Computed values

Ga6P3Sb2As [C2] by r2SCAN meta-GGA -> cell volume per atom 23 Å³/atom
TiNbAlC [P-6m2], neutral v<sub>Ti</sub>, (0001)-oriented, in-plane biaxial strain of +0.5%, supercell size 32 atoms by GGA-PBEsol -> mean density of states in a window of roughly ±0.4 eV centred on E<sub>F</sub> 0.384 states/eV per atom
aluminum orthotantalate [C2/m], (100) slab, 11.6 Å slab by GGA-PBE -> electron affinity 3.6 eV
antimony tritelluride [R-3m], 2D sheet, 3 ML by HSE06 hybrid DFT -> computed band gap 0.4 eV; vs lab value: bulk Sb2Te3 (R-3m): band gap 0.28 eV
WMoTe<sub>4</sub> [C2/m], 2D sheet, 2 ML by HSE06@PBE -> computed band gap 1.4 eV
theta-Al2O3 [C2/m], (100) surface, 22.9 Å film by DFT-LDA (remark: doubtful: it includes the strain energy of another functional's geometry) -> surface energy σ 0.9 J/m²; vs lab value: Al2O3 (phase not stated): mean surface energy 0.905 J/m² (polycrystal)
ZrTa<sub>2</sub>C<sub>3</sub> [P-3m1] by WC -> mean density of states in a window of roughly ±0.2 eV centred on E<sub>F</sub> 0.282 states/eV per atom
WSSe [P-3m1], 2D sheet, 2 ML by PET-OMAD-S+D3(BJ) (machine-learned potential) -> cleavage energy E<sub>cl</sub> 0.9 J/m²
In<sub>3</sub>Ga<sub>5</sub>N<sub>8</sub> [P3m1], Mn<sub>Ga</sub> (site 3 of 5), 1 out of 15 by r2SCAN meta-GGA (remark: doubtful: the moment doesn't fit the electron count, so bands are partly filled on this k-mesh) -> total spin moment m<sub>s</sub> of the cell 3.873 μB, highest spin magnetic moment among all atomic sites 3.588 μB
NiCuAl<sub>2</sub> [P4/mmm], (110) slab, 4.1 Å slab by GGA-PBEsol -> vacuum work function 4.8 eV
CuBiOTe [P4/nmm], (100) slab, 6.1 Å slab by GGA-PBE (remark: doubtful) -> mean density of states in a window of roughly ±0.2 eV centred on E<sub>F</sub> 0.155 states/eV per atom
Mn2CoO3 [Immm], (001) surface, 17.8 Å film by GGA-PBE -> mean density of states in a window of roughly ±0.2 eV centred on E<sub>F</sub> 0.620 states/eV per atom, near-E<sub>F</sub> spin polarization -7.57 %, highest spin magnetic moment among all atomic sites 4.487 μB